At the r²SCAN level, RbK2H2F (space group I4/mmm) shows a volume of 22.3 Å³/atom. According to HSE, FeTa5 (space group C2/m) has a volume of 17.2 Å³/atom. At the r²SCAN level, CaScTaIr2 (space group I-4m2) shows a volume of 20.9 Å³/atom. According to r²SCAN, ordered SrCuSi1.75Ge0.25 (space group Cm) has a volume of 19.4 Å³/atom. According to PET-OMat-S (machine-learned potential), CuMn4Ti5 (space group P4/mmm) has a volume of 13.6 Å³/atom. At the MACE-MPA-0 (machine-learned potential) level, Sr2SbNO3 (space group Cmcm) shows a volume of 15.3 Å³/atom. At the HSE level, ordered Cd0.2Zn0.8Se0.2Te0.8 (space group R3m) shows a volume of 29.0 Å³/atom. According to SevenNet-0 (machine-learned potential), CrHf2Si2 (space group P4/mbm) has a volume of 16.1 Å³/atom. At the rev-vdW-DF2 level, ordered Al0.625In0.125Ga0.25Te0.5Se0.5 (space group Pm) shows a volume of 28.6 Å³/atom. At the BEEF-vdW level, InGaS3 (space group Cmc21) shows a volume of 24.2 Å³/atom. According to r²SCAN, Ag3Sn (space group P63/mmc) has a volume of 18.9 Å³/atom. In experiments on Ag3Sn (Pmmn), the volume is 18.49 Å³/atom (diffraction). At the PET-MAD-S 1.6 (machine-learned potential) level, MgHg3STe3 (space group Amm2) shows a volume of 32.6 Å³/atom. According to GGA-PBEsol, KLaCdF6 (space group P-6) has a volume of 13.9 Å³/atom. At the SG4 level, CdCuMgSi2Ti2Zn2 (space group Amm2) shows a volume of 15.4 Å³/atom. At the r²SCAN level, BaBi2O6 (space group Fddd) shows a volume of 17.4 Å³/atom. According to B3PW91, Ga2GeTe4 (space group I-4) has a volume of 34.5 Å³/atom. At the PBEsol+D3(BJ)-ATM level, ordered Hf1.5Ti0.5IrAl8 (space group I4mm) shows a volume of 16.1 Å³/atom. At the r2SCAN+rVV10 level, MoTi4 (space group I4/m) shows a volume of 16.7 Å³/atom. At the SevenNet-0 (machine-learned potential) level, AuRb3Sn4 (space group Pmmn) shows a volume of 40.6 Å³/atom. According to EAM (force field), Fe4NiPt4 (space group I4/mmm) has a volume of 12.5 Å³/atom. According to HSE, CN2OZr4 (space group Cmmm) has a volume of 12.2 Å³/atom. According to r²SCAN, Cd2Pt3Si (space group R-3m) has a volume of 16.7 Å³/atom. According to GGA-PBEsol, PdS (space group P42/mmc) has a volume of 18.4 Å³/atom. In experiments on PdS (P42/m), the volume is 17.08 Å³/atom (diffraction). At the GGA-PBEsol level, HgSe (mercury selenide) (space group Pmn21) shows a volume of 26.7 Å³/atom. In experiments on HgSe (F-43m), the volume is 27.98 Å³/atom (diffraction). At the LDA level, Pb3Se4Sn (space group C2/m) shows a volume of 28.0 Å³/atom. According to PET-OMAD-S (machine-learned potential), Mg6SiGe3 (space group Amm2) has a volume of 19.6 Å³/atom. According to PET-OMAD-S (machine-learned potential), ordered Cs2CaCl2I0.5Br1.5 (space group Amm2) has a volume of 37.0 Å³/atom. At the r²SCAN level, Cu2Ni3Pd2 (space group Cm) shows a volume of 12.2 Å³/atom. According to r²SCAN, MoTa (space group Pmmm) has a volume of 16.7 Å³/atom. According to Stillinger-Weber (force field), ordered ZnS0.25Se0.5Te0.25 (space group R3m) has a volume of 23.7 Å³/atom. According to GGA-PBEsol, Ga3PtRu2 (space group Cmmm) has a volume of 13.7 Å³/atom. According to MACE-MPA-0 (machine-learned potential), ordered In1.5Ga0.5Al2NP3 (space group Cm) has a volume of 20.2 Å³/atom.